Calculated properties

Formula	Symmetry	System	Theory	Result	expt.
FeB2O4	I-4	-	r2SCAN+U, with HSE06's ε∞	total (electronic + ionic) dielectric constant 12.3	-
B1 yttrium(III) nitride	-	-	r²SCAN	calculated E_gap 0.59 eV	band gap = 1.5 eV
scandium orthoaluminate	#185	-	r²SCAN	volume per atom 10.2 Å3/atom	ScAlO3 (Pnma): volume = 9.30 Å³/atom (293 K, diffraction)
Cs3CuSiTe4	P212121	temperature: 300	r²SCAN	κL along the highest-κ direction at 300 K (r2SCAN, BTE) 0.26 W m-1 K-1; average lattice thermal conductivity κL at 300 K without isotope scattering (Boltzmann transport equation, r2SCAN) 0.24 W m-1 K-1; four-phonon contribution to the total scattering rate of heat-carrying phonons at 300 K (BTE, r2SCAN) 9.6 %; phonon mean free path at 50% cumulative lattice thermal conductivity at 300 K (BTE, r2SCAN) 10.9 nm; aa component of the lattice thermal conductivity tensor at 300 K (BTE with r2SCAN force constants) 0.21 W m-1 K-1; lattice thermal conductivity along the b axis at 300 K (BTE, r2SCAN) 0.24 W m-1 K-1	-